According to DFT-PBEsol, RhLiRb2F6 (space group P-3m1) has a density ρ of 4.243 g/cm3, an average distance from each atom to its closest neighbor of 2.181 angstrom, an a of 5.915 angstrom, a c of 5.100 angstrom and a F-site bond length averaged over the 2 nearest neighbours of 2.003 angstrom.

According to DFT-PBE, Ti2SrCaO6 (space group Amm2) has a density ρ of 4.441 g/cm3, an average distance from each atom to its closest neighbor of 2.021 angstrom, an a of 3.921 angstrom, a lattice constant b of 7.780 angstrom, a c of 7.831 angstrom and a Ca-site bond length averaged over the 12 nearest neighbours of 2.767 angstrom.

At the DFT-PBE level, NiAgW2 (space group Pmmm) shows a density ρ of 14.73 g/cm3, an average distance from each atom to its closest neighbor of 2.603 angstrom, an a of 2.683 angstrom, a lattice constant b of 4.139 angstrom, a c of 5.421 angstrom and an Ag-site bond length averaged over the 12 nearest neighbours of 2.806 angstrom.

At the DFT-PBEsol level, Ni2PtMn (space group Cmmm) (remark: not the ground state) shows a density ρ of 12.41 g/cm3, an average distance from each atom to its closest neighbor of 2.570 angstrom, an a of 5.179 angstrom, a lattice constant b of 7.077 angstrom, a c of 2.683 angstrom and a Mn-site bond length averaged over the 12 nearest neighbours of 2.592 angstrom.

According to DFT-PBE, CsCl-type MgRh (space group Pm-3m) has a density ρ of 6.934 g/cm3, an average distance from each atom to its closest neighbor of 2.705 angstrom, an a of 3.123 angstrom and a Rh-site bond length averaged over the 8 nearest neighbours of 2.705 angstrom. In the lab, MgRh (Pm-3m) shows a = 3.099 Å (diffraction).

At the DFT-PBEsol level, CoPtPdNi (space group Pmmm) shows a density ρ of 13.58 g/cm3, an average distance from each atom to its closest neighbor of 2.602 angstrom, an a of 3.592 angstrom, a lattice constant b of 3.766 angstrom, a c of 3.789 angstrom and a Co-site bond length averaged over the 12 nearest neighbours of 2.628 angstrom.

According to DFT-PBEsol, Cr2NaKSe4 (space group C2/m) (AFM, alternating (010) planes) has a density ρ of 4.701 g/cm3 and an average distance from each atom to its closest neighbor of 2.656 angstrom.

At the DFT-PBEsol level, cubic perovskite calcium titanate shows a density ρ of 3.973 g/cm3, an average distance from each atom to its closest neighbor of 2.081 angstrom, an a of 3.844 angstrom and a Ca-site bond length averaged over the 12 nearest neighbours of 2.718 angstrom. When CaTiO3 (Pm-3m) is measured, a = 3.81 Å (E2_1 (perovskite type), listed as cubic, diffraction). When CaTiO3 (perovskite, Pnma) is measured, the density is 4.03 g/cm³ (293 K).

According to DFT-PBEsol, ScInO3 (space group C2/m) has a density ρ of 5.476 g/cm3, an average distance from each atom to its closest neighbor of 2.050 angstrom, an a of 11.96 angstrom, a lattice constant b of 3.213 angstrom, a c of 6.823 angstrom and a lattice parameter β (conventional cell) of 106.0 degrees.

According to DFT-r2SCAN, Pd4Au3Ag2Sn3 (space group P-3m1) has a density ρ of 12.44 g/cm3, an average distance from each atom to its closest neighbor of 2.772 angstrom, an a of 4.630 angstrom, a c of 11.42 angstrom and a mean radius of the first coordination shell around the tin site of 2.990 angstrom.

According to DFT-r2SCAN, Hf2N2Te (space group P-3m1) has a density ρ of 10.48 g/cm3, an average distance from each atom to its closest neighbor of 2.332 angstrom, an a of 3.653 angstrom, a c of 7.028 angstrom and a Te-site bond length averaged over the 12 nearest neighbours of 3.229 angstrom.

At the DFT-PBE level, HgGeAsBi (space group R3m) shows a density ρ of 7.294 g/cm3, an average distance from each atom to its closest neighbor of 2.673 angstrom, an a of 4.343 angstrom and an As-site bond length averaged over the 4 nearest neighbours of 2.624 angstrom.

According to DFT-PBE, CuAu-ordered CuInTe2 (space group P-4m2) has a density ρ of 5.746 g/cm3, an average distance from each atom to its closest neighbor of 2.674 angstrom, an a of 4.467 angstrom, a c of 6.280 angstrom and a shortest interatomic distance involving Cu of 2.613 angstrom. As measured, CuInTe2 (chalcopyrite, I-42d) has a density of 6.1 g/cm³.

At the DFT-PBE level, ZnTe (space group F-43m) (+1% biaxial strain in the (001) plane) shows a density ρ of 5.381 g/cm3, an average distance from each atom to its closest neighbor of 2.685 angstrom, a minimum first-shell coordination distance d_min of Zn of 2.685 angstrom, a distance from Zn to its farthest first-shell neighbor of 2.685 angstrom and a strain perpendicular to the (001) plane of -1.068 %. Measurements on unstrained ZnTe (cubic, F-43m) find a density of 5.51 g/cm³ (298 K).

At the DFT-PBEsol level, Hf2ZrMg3O9 (space group P4/mmm) shows a density ρ of 5.516 g/cm3, an average distance from each atom to its closest neighbor of 2.192 angstrom, an a of 4.056 angstrom, a c of 12.17 angstrom and a Mg-site bond length averaged over the 12 nearest neighbours of 2.868 angstrom.

At the rev-vdW-DF2 level, SnCdTeSe (space group P-6m2) shows a density ρ of 4.962 g/cm3, an average distance from each atom to its closest neighbor of 2.789 angstrom, an a of 4.948 angstrom, a c of 13.82 angstrom and a Sn-site bond length averaged over the 4 nearest neighbours of 2.918 angstrom.

At the DFT-PBEsol level, Sb4Al2N3As3 (space group P3m1) shows a density ρ of 5.409 g/cm3, an average distance from each atom to its closest neighbor of 2.338 angstrom, an a of 3.676 angstrom, a c of 21.18 angstrom and a mean radius of the first coordination shell around the antimony site of 2.550 angstrom.

At the DFT-PBEsol level, FeNaCs2F6 (space group Fm-3m) shows a density ρ of 4.656 g/cm3, an average distance from each atom to its closest neighbor of 2.226 angstrom, an a of 8.682 angstrom and a Fe-site bond length averaged over the 6 nearest neighbours of 1.961 angstrom. Experiment gives FeNaCs2F6 (Fm-3m) a = 8.739 Å (elpasolite, metastable high-pressure phase, diffraction).

According to DFT-PBE, HfTiO4 (space group Pmma) has a density ρ of 2.930 g/cm3, an average distance from each atom to its closest neighbor of 1.859 angstrom, an a of 6.133 angstrom, a lattice constant b of 6.165 angstrom, a c of 8.704 angstrom and a Hf-site bond length averaged over the 4 nearest neighbours of 1.944 angstrom. Experimentally, HfTiO4 (Pbcn) has a density of 7.21 g/cm³.

According to DFT-PBEsol, antimony tetroxide (space group Pna21) has a density ρ of 6.528 g/cm3, an average distance from each atom to its closest neighbor of 2.003 angstrom, an a of 5.479 angstrom, a lattice constant b of 4.842 angstrom, a c of 11.79 angstrom and a shortest interatomic distance involving Sb of 1.968 angstrom. When it is measured, the density is 6.64 g/cm³ (cervantite, synthetic) and a = 5.456, b = 4.814, c = 11.787 Å (diffraction, on the paper's own axes).

According to DFT-PBE, tin dioxide (space group Fd-3m) has a density ρ of 2.811 g/cm3, an average distance from each atom to its closest neighbor of 1.933 angstrom, an a of 8.930 angstrom and a Sn-site bond length averaged over the 4 nearest neighbours of 1.933 angstrom. In experiments on SnO2 (cassiterite, P42/mnm), the density is 6.95 g/cm³ (single crystal).

At the PBE+D3(BJ) level, cadmium sulfide (space group P-6m2) shows a density ρ of 5.822 g/cm3, an average distance from each atom to its closest neighbor of 2.749 angstrom, an a of 3.732 angstrom, a c of 3.416 angstrom and a shortest interatomic distance involving Cd of 2.749 angstrom. Experiment gives CdS (P63mc) a density of 4.82 g/cm³ (300 K).

At the PBE+D3(BJ) level, AlBP2 (space group P-6m2) shows a density ρ of 2.853 g/cm3, an average distance from each atom to its closest neighbor of 2.116 angstrom, an a of 3.259 angstrom, a c of 25.25 angstrom and a P-site bond length averaged over the 3 nearest neighbours of 2.164 angstrom.

At the DFT-PBEsol level, Pt2PdCo3 (space group P3m1) shows a density ρ of 14.37 g/cm3, an average distance from each atom to its closest neighbor of 2.531 angstrom, an a of 2.658 angstrom, a c of 12.72 angstrom and a Pt-site bond length averaged over the 12 nearest neighbours of 2.697 angstrom.

According to PBE+D3(BJ), WReS2Te2 (space group P-6m2) has a density ρ of 9.570 g/cm3, an average distance from each atom to its closest neighbor of 2.569 angstrom, an a of 3.242 angstrom, a c of 13.14 angstrom and a Re-site bond length averaged over the 6 nearest neighbours of 2.710 angstrom.

According to DFT-PBE, Zn5Y (space group P6/mmm) has a density ρ of 6.692 g/cm3, an average distance from each atom to its closest neighbor of 2.682 angstrom, an a of 5.322 angstrom, a c of 4.205 angstrom and an Y-site bond length averaged over the 18 nearest neighbours of 3.285 angstrom. Measurements on Zn5Y (P6/mmm) find a = 5.185, c = 4.382 Å (diffraction).

At the DFT-r2SCAN level, cadmium metavanadate (space group Fm-3m) shows a density ρ of 5.077 g/cm3, an average distance from each atom to its closest neighbor of 1.936 angstrom, an a of 7.404 angstrom and a Cd-site bond length averaged over the 12 nearest neighbours of 2.618 angstrom. Measurements on CdV2O6 (C2/m) find a density of 4280 kg/m³.

According to DFT-PBE, palladium antimonide (space group F-43m) has a density ρ of 6.982 g/cm3, an average distance from each atom to its closest neighbor of 2.602 angstrom, an a of 6.010 angstrom and a shortest interatomic distance involving Pd of 2.602 angstrom. Measurements on PdSb (sudburyite, P63/mmc) find a density of 9.37 g/cm³ (directly measured).

At the DFT-PBE level, SrBa3O4 (space group Pm-3m) (uniaxial strain ∥ [001]: +3%) shows a density ρ of 5.590 g/cm3, an average distance from each atom to its closest neighbor of 2.722 angstrom, a minimum first-shell coordination distance d_min of O of 2.722 angstrom, a distance from O to its farthest first-shell neighbor of 2.825 angstrom and an average transverse strain of -0.752 %.

According to DFT-PBEsol, GaWN2 (space group P63/mmc) has a density ρ of 11.08 g/cm3, an average distance from each atom to its closest neighbor of 2.167 angstrom, an a of 2.893 angstrom, a c of 11.64 angstrom and a Ga-site bond length averaged over the 6 nearest neighbours of 2.323 angstrom.

At the DFT-PBE level, Cu3NiRu2 (space group P-3m1) shows a density ρ of 9.906 g/cm3, an average distance from each atom to its closest neighbor of 2.570 angstrom, an a of 2.622 angstrom, a c of 12.71 angstrom and a Ru-site bond length averaged over the 12 nearest neighbours of 2.622 angstrom.

At the DFT-PBEsol level, MnTi2CN2 (space group P3m1) shows a density ρ of 5.856 g/cm3, an average distance from each atom to its closest neighbor of 2.040 angstrom, an a of 2.966 angstrom, a c of 7.098 angstrom and a Mn-site bond length averaged over the 6 nearest neighbours of 2.047 angstrom.